{"compound": "NbRhAu", "space_group": "I4mm", "method": "r²SCAN", "mean atomic volume [Å^3/atom]": 16.4}
{"compound": "cubic perovskite SrSiO3", "method": "rigid-ion Morse (force field)", "mean atomic volume [Å^3/atom]": 10.5, "experimental value": "SrSiO3 (C2/c): volume 14.92 Å³/atom (293 K, diffraction)"}
{"compound": "V8MoWAl2", "space_group": "I4/mmm", "method": "HSE06", "mean atomic volume [Å^3/atom]": 13.8}
{"compound": "CsAlF4", "space_group": "P4/mmm", "method": "HSE06", "mean atomic volume [Å^3/atom]": 15.3, "experimental value": "CsAlF4 (P-62m): volume 16.12 Å³/atom (diffraction)"}